Computed values

We ran OFR2 on chalcopyrite CdP2Si (+1.5% biaxial (001) strain at constant perpendicular cell length) and found that its calculated band gap is 1.4 eV. In the lab, unstrained CdP2Si (I-42d) shows a band gap of 2.2 eV. When Pu2C3-type C3Y2 (uniaxial strain ∥ [110]: -2%) is calculated with r2SCAN, the density of states within about 0.4 eV of the Fermi energy is 0.293 states/eV per atom, the elastic strain energy is 0.438 meV atom⁻¹ and the applied uniaxial stress (σ > 0 for tension) is -2.702 GPa. When Pt6Cu2Zn [Fmmm] is calculated with r2SCAN, the incompressibility is 229 GPa. When Cs2I6LiLu [Fm-3m] is calculated with HSE12s, the calculated band gap is 4.3 eV.